TaP (space group P-6m2), -1.5% biaxial strain in the (11-20) plane by PET-OMat-S (machine-learned potential) => strain energy Es 9.142 meV per atom, mean in-plane stress (negative in compression) -6.029 GPa
Li8PbO6 (space group #148), [0001] axis strained uniaxially by +1.6% by DFT-PBEsol => cell parameter a 5.516 angstrom, lattice parameter c 15.89 angstrom, D_calc 4.267 g/cc, mean distance to the closest neighbouring atom 1.931 angstrom, minimum distance from O to its nearest neighbors 1.877 angstrom, longest O bond length in the first coordination shell 2.204 angstrom [experiment: unstrained Li8PbO6 (R-3): a = 5.543, c = 15.63 Å (diffraction)]
KBr (space group F-43m) by WC+SOC => computed Eg (direct) 4.397 eV [experiment: KBr (Fm-3m): band gap = 7.3 eV (threshold of recombination-luminescence excitation)]
wurtzite AlN (space group P63mc), -4.5% biaxial strain in the (11-20) plane by DFT-PBE => strain energy Es 50.99 meV per atom, mean in-plane stress (negative in compression) -16.41 GPa
Sr3Hf2NbO9 (space group P4/mmm) by DFT-r2SCAN => V/N 14 Å³/atom
W2MoSi6 (space group C222), -0.5% uniaxial strain along [001] by CHGNet 0.3.0 (machine-learned potential) => strain energy Es 0.086 meV per atom, tension-positive uniaxial stress -0.442 GPa
NaAgHgO2 (space group I4mm), at 2.5 GPa by DFT-r2SCAN => D(E) averaged from about 0.2 eV below to about 0.2 eV above EF 0.098 states/eV per atom
Ga3PAsSb (space group #156) by DFT-PBEsol (remark: doubtful: the k-mesh, or the interpolation on it, may be too coarse) => isotropic aggregate VP 4.731 km/s, shear sound speed (polycrystalline) 2.683 km/s, Debye temperature derived from elastic moduli 309.2 K
ordered Ga0.5Al1.5O3 (space group #148) by PBEsol+D3(BJ) => computed band-gap energy 4.9 eV [experiment: Ga0.5Al1.5O3 (alloy, R-3c): band gap = 7.88 eV (film, XPS energy-loss onset)]
ordered W0.5Mo0.5S1.5Se0.5 (space group #8), -1.5% equibiaxial strain in (100) by PBE+D3(BJ) => direction-averaged hole mass mh (harmonic mean) 0.821 mₑ, strain energy Es 7.318 meV per atom, mean in-plane stress (negative in compression) -4.338 GPa
Fe5W3 (space group #229) by DFT-PBE => V/N 13 Å³/atom
α-WB (space group #141) by DFT-PBEsol => D(E) averaged from about 0.2 eV below to about 0.2 eV above EF 0.299 states/eV per atom